Computed values

| compound | symmetry | system | theory | remark | result | measured |
|---|---|---|---|---|---|---|
| monoclinic AgAlS2O8 | C2/m | electrons | r2SCAN + SOC | - | maximum PF/τ at 300 K 3.2 ×10¹⁰ W/(m K² s); maximum PF/τ at 600 K 8.7 ×10¹⁰ W/(m K² s); maximum PF/τ at 900 K 15 ×10¹⁰ W/(m K² s) | - |
| monoclinic Pd4TiZrHfAs4 | Pm | electrons | HSE06 + SOC | - | Seebeck coefficient S at T = 600 K and doping concentration 1e+18 cm⁻³ 6 μV/K; Seebeck coefficient S at T = 600 K and doping concentration 1e+19 cm⁻³ 5 μV/K; Seebeck coefficient S at T = 600 K and doping concentration 1e+20 cm⁻³ -3 μV/K; Seebeck coefficient S at T = 600 K and doping concentration 1e+21 cm⁻³ -39 μV/K | - |
| monoclinic RuNiY2O6 | P21/c | at 600 kelvin | r2SCAN+U | - | cutoff frequency for 50% of the phonon heat transport 66 cm⁻¹; cutoff frequency for 90% of the phonon heat transport 236 cm⁻¹ | - |
| orthorhombic SnAg3 | - | at 300 kelvin | r2SCAN meta-GGA | - | median phonon mean free path for heat conduction 4.8 nm; κ-weighted median phonon speed 1.4 km/s; median lifetime of the phonons responsible for heat conduction 3.2 ps | - |
| monoclinic Rb6Te2O9 | C2/c | - | r2SCAN meta-GGA | - | wavenumber ν̃ of the most intense IR line 605 cm⁻¹; intensity of the strongest infrared line 631 km/mol; total infrared intensity 5151 km/mol; highest polar LO phonon frequency 810 cm⁻¹ | - |
| orthorhombic AuLaO3 | Pbcm | at 600 kelvin | r2SCAN meta-GGA | - | median phonon mean free path for heat conduction 33 nm; κ-weighted median phonon speed 2.3 km/s; median lifetime of the phonons responsible for heat conduction 11 ps | - |
| BaPd2P4 | I4/mmm | - | r2SCAN meta-GGA | - | ħω_p,a 3.1 eV; plasma energy along the c axis 2.6 eV | - |
| cubic Ca4P6N12S | I-43m | holes | HSE06 + SOC | - | Seebeck coefficient S at T = 600 K and doping concentration 1e+18 cm⁻³ 797 μV/K; Seebeck coefficient S at T = 600 K and doping concentration 1e+19 cm⁻³ 599 μV/K; Seebeck coefficient S at T = 600 K and doping concentration 1e+20 cm⁻³ 401 μV/K; Seebeck coefficient S at T = 600 K and doping concentration 1e+21 cm⁻³ 208 μV/K | - |
| double perovskite lanthanum zinc titanate | - | - | r2SCAN meta-GGA | - | static k value 39 | static permittivity 34 (polycrystal, 96% dense, microwave resonance at 4.25 GHz) |
| Sr6CaHf(BO3)6 | R-3 | at 300 K | r2SCAN meta-GGA | - | cutoff frequency for 50% of the phonon heat transport 47 cm⁻¹; cutoff frequency for 90% of the phonon heat transport 189 cm⁻¹ | - |
| IrSi3P3 | P21 | electrons | HSE06 + SOC | - | maximum PF/τ at 300 K 11 ×10¹⁰ W/(m K² s); maximum PF/τ at 600 K 28 ×10¹⁰ W/(m K² s); maximum PF/τ at 900 K 38 ×10¹⁰ W/(m K² s) | - |
| tetragonal CrAlGeO6 | P42nm | - | r2SCAN+U | may be too low, without LO-TO splitting | maximum phonon frequency 805 cm⁻¹ | - |
| NdAsO4 | I41/a | - | r2SCAN meta-GGA | - | nearest-neighbour As–O distance 1.70 Å; nearest-neighbour Nd–O distance 2.45 Å | - |
| monoclinic Ag2GeS3 | Cc | - | r2SCAN meta-GGA | - | ε∞ 7.41; ionic contribution to the dielectric constant 3.17; refraction index 2.72; Δn 0.140; sub-gap reflectivity R 0.214; electronic dipole polarizability 21.7 Å³ per formula unit | - |
| orthorhombic Al4SrBaO8 | Imm2 | at 600 kelvin | r2SCAN meta-GGA | - | cutoff frequency for 50% of the phonon heat transport 70 cm⁻¹; cutoff frequency for 90% of the phonon heat transport 516 cm⁻¹ | - |
| rhombohedral HgNa4As2 | R-3m | at 300 kelvin | r2SCAN+rVV10 | - | lattice contribution to the thermal conductivity along a within one grain of size 100 nm 1.5 W m-1 K-1; b-axis κph within one 100 nm crystallite 1.5 W m-1 K-1; c-axis lattice thermal conductivity of a single 100 nm grain 1.2 W m-1 K-1 | - |